Calculated properties

Compound, Space group, System, experiment, Method, Remark, Result
GeMgSeTe, P4/mmm, -, -, DFT-LDA, -, volume 23 Å³/atom
bismuth sulfide (Bi2S), P-3m1, -, -, PBE+D3(BJ), -, density 8.754 g/cm³; mean distance to the nearest neighbour 2.958 Å; lattice constant a 4.088 Å; lattice constant c 23.59 Å; mean distance from the S site to its first shell of neighbours 2.947 Å
Ge2Si3C3Sn2, P3m1, -, -, DFT-LDA, -, density of states within about 0.2 eV of the Fermi level 0.105 states/eV per atom
tetragonal BaTiO3, P4mm, "-3.6% biaxial strain in the (001) plane, other dimensions held", "unstrained BaTiO3 (P4mm): highest zone-centre phonon = 519 cm⁻¹ (polycrystal, Raman)", DFT (PBE), without LO-TO splitting, top optical phonon 577 cm-1
hexagonal LaCl3, -, at 8 GPa, "LaCl3 (P63/m) at ambient pressure: optical gap = 6.53 eV (10 K, luminescence excitation spectrum)", PBE0@PBE, -, theoretical smallest direct gap 7.351 eV
ordered Ba0.5Sr0.5TiO3, Fm-3m, -, -, DFT (PBEsol), -, density 5.645 g/cm³; mean distance to the nearest neighbour 2.135 Å; lattice constant a 7.885 Å; mean distance from the Sr site to its 12 nearest neighbours 2.788 Å
ordered Mg0.5Zn0.5Al2O4, Cm, -1.5% biaxial strain in the (001) plane, -, r2SCAN meta-GGA, -, mean electron mass 0.38 m_e
scandium bismuth iron oxide (ScBi2FeO6), R3, +1.2% uniaxial strain along [0001], -, MACE-MPA-0 (machine-learned potential), -, volume 14 Å³/atom
hafnium tin oxide (HfSnO4), R-3m, -, -, DFT (PBE), -, volume 11 Å³/atom
HfMoS2Te2, P3m1, -, -, DFT-LDA, -, density of states within about 0.2 eV of the Fermi level 0.437 states/eV per atom
TiSiN2O, Cc, +1.2% biaxial strain in the (001) plane, -, DFT-LDA, -, volume 14 Å³/atom
TaCrN2, P-6, -, -, SevenNet-0 (machine-learned potential), -, volume 11 Å³/atom